Simulation summary

When As$_3$Cd$_4$K$_3$La$_2$Se$_4$(01-13) surface in No. 164 is calculated with r2SCAN, the surface energy σ is 0.41 J/m2.

We ran an optimally tuned hybrid (PBE-based) on CuSe$_2$Y in No. 156 and found that its optimally tuned α$_{SR}$ is 33.9 % and its spatial spread of the Wannier orbital on which the hybrid functional is tuned is 2.56 Å².

We ran r2SCAN+U+rVV10 on Cu$_9$O$_{10}$(-121) surface in No. 2 and found that its surface energy σ is 1.17 J/m2.

We ran HSE06 on B-Ta2O5 in C2/c and found that its magnetic moment per atom is 0.00 Bohr magnetons per atom.

We ran r2SCAN on CaN$_2$Ta in No. 62 and found that its cell volume per atom is 12.8 Å3/atom.

When CuLiO$_2$ in No. 62 is calculated with PBE0, the calculated band gap is 3.44 eV.

We ran r2SCAN+U on Ca$_2$FeO$_5$Sc in No. 26 and found that its highest magnetic moment on any atom is 3.72 Bohr magnetons, its magnetization is 0.00 T and its magnetic energy difference ΔE = E$_{other}$ − E$_{FM}$ (lowest-energy other order) is -84.9 meV per magnetic atom.

We ran r2SCAN on Be$_4$O$_7$PbTi in No. 186 and found that its cell volume per atom is 8.8 Å3/atom.

When CsN$_8$O$_4$Zr$_{10}$ in No. 11 is calculated with r2SCAN, the shear modulus μ is 53 GPa and the Young's modulus E is 141 GPa.

We ran r2SCAN on InPd in No. 191 and found that its formation energy is -0.55 eV per atom. Experimentally, InPd (Pm-3m) has a formation enthalpy of -122.8 kJ/mol, or -0.6364 eV/atom (powder, 320 K, liquid-tin solution calorimetry).

We ran r2SCAN+rVV10 on CaHfSe$_6$Y$_2$ in No. 12 and found that its formation energy is -1.99 eV per atom.

We ran r2SCAN+U on Ni$_{17}$O$_{20}$Rh$_2$ in No. 2 and found that its compression modulus is 202 GPa.

When Cu$_4$S$_{20}$Sc$_{10}$Tl$_5$(001) surface in No. 2 is calculated with r2SCAN+rVV10, the WF is 5.80 eV.

When RbTcO4 in Pbcn is calculated with r2SCAN+rVV10, the cell volume per atom is 18.9 Å3/atom. When RbTcO4 (I41/a) is measured, the volume is 18.70 Å³/atom (diffraction).

We ran HSE06 on Ge2SeS in P21/m and found that its calculated band gap is 1.42 eV. In experiments on Ge2SeS (alloy, Pnma), the band gap is 1.38 eV (polarised absorption and photoreflectance).

When Bi$_2$K$_6$O in No. 12 is calculated with r2SCAN+rVV10, the compression modulus is 13 GPa.